Task: estimate the DFT (r2SCAN) result for Co2La (P6/mmm, #191).
Answer: magnetization M 0.00 μB per atom

Q: What does DFT (r2SCAN) give for BeCd4S5 (I-4, #82)?
A: The magnetization M is 0.00 μB per atom.

Q: What does r2SCAN+rVV10 give for C6H4B2N2SeCl6 (C2/c, #15)?
A: The magnetization M is 0.00 μB per atom.

Q: What does DFT (r2SCAN) give for CuZn3O(PO4)2 (C2/m)?
A: The magnetization M is 0.00 μB per atom.

Task: estimate the HSEsol result for ZnMgSe2 (Pmn21, #31).
Answer: magnetization M 0.00 μB per atom

Q: What does DFT (r2SCAN) give for Au3Y3Sb4 (I-43d, #220)?
A: The magnetization M is 0.00 μB per atom.

Task: estimate the r2SCAN+rVV10 result for ZnEr2S4 (Fd-3m, #227) (remark: 4f moments left out).
Answer: magnetization M 0.00 μB per atom

Q: What does HSEsol give for TiSi2O6 (C2, #5)?
A: The magnetization M is 0.00 μB per atom.

Task: estimate the r2SCANh result for ZrZn12Ge5O24 (P1, #1).
Answer: magnetization M 0.00 μB per atom

Q: What does DFT (r2SCAN) give for MgB12C2 (Pm, #6)?
A: The magnetization M is 0.00 μB per atom.

Task: estimate the revTPSS result for DyCuAl3 (I4mm) (remark: 4f moments left out).
Answer: magnetization M 0.00 μB per atom

Task: estimate the r2SCAN+rVV10 result for Ta5As4 (I4/m, #87).
Answer: magnetization M 0.00 μB per atom

Measurements on Li2CuO2 (Immm) find a saturation moment per atom of 0.198 μB (single crystal, in a saturating field, 1.45 K, pulsed-field magnetization to 60 T).
Task: estimate the DFT (r2SCAN) result for Li2CuO2 (Immm).
Answer: magnetization M 0.00 μB per atom

Q: What does r2SCANh give for Ta16RhBa7O48 (C2/m, #12)?
A: The magnetization M is 0.01 μB per atom.

Task: estimate the r2SCAN+rVV10 result for hexagonal MgB2.
Answer: magnetization M 0.00 μB per atom

Q: What does DFT (r2SCAN) give for LuRuO4 (P21/c)?
A: The magnetization M is 0.00 μB per atom.

Task: estimate the hybrid DFT (HSE06) result for SrTiN2 (P4/nmm).
Answer: magnetization M 0.00 μB per atom

Task: estimate the DFT (r2SCAN) result for Cs3AcF6 (P21/c).
Answer: magnetization M 0.00 μB per atom

Task: estimate the DFT (r2SCAN) result for La3Co2Ga3 (Cmcm).
Answer: magnetization M 0.00 μB per atom

Task: estimate the r2SCAN+rVV10 result for Ba2BiTaO6 (R-3).
Answer: magnetization M 0.00 μB per atom

Task: estimate the r2SCAN+rVV10 result for Ca2Zn5Ge (Cmcm).
Answer: magnetization M 0.00 μB per atom

Task: estimate the DFT (r2SCAN) result for Co5Al4Ge (P4/mmm) (remark: the magnetic order is undecided).
Answer: magnetization M 0.00 μB per atom

Task: estimate the DFT (r2SCAN) result for Fe5Zn3 (Cmmm).
Answer: magnetization M 1.61 μB per atom

Q: What does DFT (r2SCAN) give for Ga2MgGeN4 (I-42m, #121)?
A: The magnetization M is 0.00 μB per atom.